With DFT-HSE06, we obtain for orthorhombic NbBi$_{3}$O$_{7}$ in #20 a computed bandgap of 3.07 eV.
Calculations on orthorhombic AlPt$_{5}$NiRu in #25 with DFT-r2SCAN yield a computed bandgap of 0.00 eV.
Calculations on orthorhombic GaInPAs in #25 (+1.6% (001) biaxial strain, out-of-plane dimension fixed) with DFT-HSE06 yield a computed bandgap of 0.94 eV.
Calculations on orthorhombic SnPd$_{5}$ in #59 (constrained to the Pd$_{5}$Al lattice) with DFT-HSE06 yield a computed bandgap of 0.00 eV.
Calculations on monoclinic Ga$_{5}$InTe$_{3}$Se$_{3}$ in #8 (+1% (001) biaxial strain, out-of-plane dimension fixed) with HSE06+D3(BJ) yield a computed bandgap of 1.65 eV.
With DFT-r2SCAN, we obtain for Ta5VPt2 in P-4m2 (no spin) a computed bandgap of 0.00 eV.
Calculations on monoclinic C$_{4}$H$_{10}$N$_{2}$S$_{4}$ in #14 with sX-LDA yield a computed bandgap of 0.97 eV.
With DFT-r2SCAN, we obtain for TiNi4Cu in F-43m (at 10 GPa) a computed bandgap of 0.00 eV.
Calculations on orthorhombic CuIrC$_{4}$ in #65 with N12 yield a computed bandgap of 0.00 eV.
With DFT-PBEsol, we obtain for Ba2LiAg3In4 in P-4m2 a computed bandgap of 0.00 eV.
With WC, we obtain for FeCoSn in P3m1 a computed bandgap of 0.00 eV.
Calculations on tetragonal RhCo$_{4}$ in #87 (under an applied pressure of 8 GPa) with DFT-r2SCAN yield a computed bandgap of 0.00 eV.
Calculations on monoclinic PbGe$_{3}$O$_{8}$ in #12 (constrained to the SnGe$_{3}$O$_{8}$ lattice) with HSE06@PBE yield a computed bandgap of 2.61 eV.
Calculations on Hf3TiBi2As2 in P-3m1 (P-3m1 order with 50% unlike pairs) with DFT-HSE06 yield a computed bandgap of 0.00 eV.
Calculations on monoclinic C$_{5}$H$_{8}$F$_{4}$N$_{2}$O in #15 (+1.5% (001) biaxial strain, out-of-plane dimension fixed) with DD-r2SCANH yield a computed bandgap of 9.49 eV.
Calculations on SrLaAgSTe2 in Cmcm with DFT-HSE06 yield a computed bandgap of 1.61 eV.
With GW (G0W0 from PBEsol), we obtain for cubic Xe in #225 a computed bandgap of 9.45 eV. In the lab, Xe (fcc, Fm-3m) shows a band gap of 9.3 eV.
With DFT-HSE06, we obtain for rhombohedral Al$_{3}$BN$_{4}$ in #160 a computed bandgap of 4.27 eV.
Calculations on cubic GaMn$_{2}$Ta in #225 with BEEF-vdW yield a computed bandgap of 0.00 eV.
With DFT-PBEsol, we obtain for HfTa3Mo4 in P4/mmm a computed bandgap of 0.00 eV.
With B1WC, we obtain for N in P21 (at 1 GPa) a computed bandgap of 8.64 eV. Experiment gives N2 (Pa-3) an optical gap of 8.5 eV (film, 6 K, VUV absorption).
With HSE06+D3(BJ), we obtain for monoclinic Bi$_{3}$ScSe$_{4}$Te$_{2}$ in #8 a computed bandgap of 1.10 eV.
Calculations on orthorhombic Sn$_{8}$PdNi in #21 with DFT-HSE06 yield a computed bandgap of 0.00 eV.
With HISS, we obtain for tetragonal Sb$_{2}$CrO$_{2}$S$_{3}$ in #139 (ferromagnetic order) a computed bandgap of 0.00 eV.
With DFT-PBEsol, we obtain for orthorhombic Zn$_{3}$STe$_{2}$ in #24 a computed bandgap of 0.00 eV.
With HSE03+SOC, we obtain for orthorhombic In$_{2}$NiIr$_{2}$Zr$_{3}$Mg in #38 a computed bandgap of 0.00 eV.
Calculations on rhombohedral CuNiF$_{6}$ in #148 with r2SCAN-L yield a computed bandgap of 0.00 eV.
With DFT-HSE06, we obtain for monoclinic Hg$_{4}$SSe$_{2}$Te in #10 a computed bandgap of 0.00 eV.
With DFT-HSE06, we obtain for tetragonal GaCd$_{2}$CuS$_{4}$ in #121 (-1.5% uniaxial strain parallel to [001]) a computed bandgap of 1.94 eV.
Calculations on rhombohedral WScN$_{3}$ in #161 (constrained to the YWN$_{3}$ lattice) with DFT-HSE06 yield a computed bandgap of 2.38 eV.
With TASK, we obtain for monoclinic Cd$_{2}$MgCl$_{6}$ in #12 (constrained to the MgZn$_{2}$Cl$_{6}$ lattice) a computed bandgap of 5.80 eV.
Calculations on Ag2HgGeS2Te2 in Aem2 with WC (remark: doubtful: the gap is so narrow that the bands may be crossed or inverted) yield a computed bandgap of 0.10 eV.